{"compound": "Cd6ZnHg3Se2Te8", "space_group": "C2", "method": "r2SCAN", "electron effective mass m* [m0]": 0.05}
{"compound": "lithium manganese chloride Li6MnCl8", "space_group": "Fm-3m", "method": "LDA", "magnetic moment [μB per atom]": 0.3}
{"compound": "hafnium zirconium nitride HfZr2N3", "space_group": "I4/mmm", "method": "r2SCAN+rVV10", "electronic DOS in a window of about ±0.4 eV centered on the Fermi energy [states/eV per atom]": 0.282}
{"compound": "hexagonal molybdenum ditelluride", "system": "free-standing 2D crystal, 1-layer-thick film", "method": "PBEsol", "calculated smallest valence-to-conduction band gap at the same k-point [eV]": 1.122, "experiment": "MoTe2 (P63/mmc): smallest direct gap = 1.06 eV (roughly, as the A exciton's energy, at an unstated temperature, by spectroscopic ellipsometry, on exfoliated multilayer flakes)"}
{"compound": "NiAl5", "space_group": "Cmmm", "system": "(100) surface, 7.8 Å film", "method": "PBE", "remark": "doubtful", "electronic DOS in a window of about ±0.2 eV centered on the Fermi energy [states/eV per atom]": 0.474}
{"compound": "cesium potassium fluoride Cs3KF4", "space_group": "Pm-3m", "method": "PBEsol", "remark": "doubtful", "direction-averaged hole mass m_h (harmonic mean) [m0]": 1.668}
{"compound": "Pt-Cu compound PtCu2", "space_group": "P-3m1", "system": "(11-20) surface, thickness t = 4.0 Å", "method": "MEAM (force field)", "surface formation energy [J/m^2]": 1.7}
{"compound": "ZrSSe", "space_group": "P-6m2", "system": "neutral Se vacancy, 24-atom cell", "method": "LDA", "electronic DOS in a window of about ±0.4 eV centered on the Fermi energy [states/eV per atom]": 0.411}
{"compound": "germanium monotelluride (GeTe)", "system": "thin film exposing the (11-20) face, about 10 Å thick, with lead in place of the outermost germanium", "method": "PBE0@PBE", "remark": "doubtful: the step to a band edge, which was taken from another method's bands, may not hold here", "E_vac − E_VBM [eV]": 4.5}
{"compound": "gallium aluminum nitride GaAlN2", "space_group": "P3m1", "system": "(11-20) surface, thickness t = 4.7 Å", "method": "PET-OMAD-S (machine-learned potential)", "surface formation energy [J/m^2]": 2.1}
{"compound": "Bi2SSe2", "space_group": "R-3m", "method": "HSE06@PBE", "calculated smallest valence-to-conduction band gap at the same k-point [eV]": 0.498}
{"compound": "GeSi3", "space_group": "P2/m", "method": "revPBE", "average volume per atom [Å³ per atom]": 22}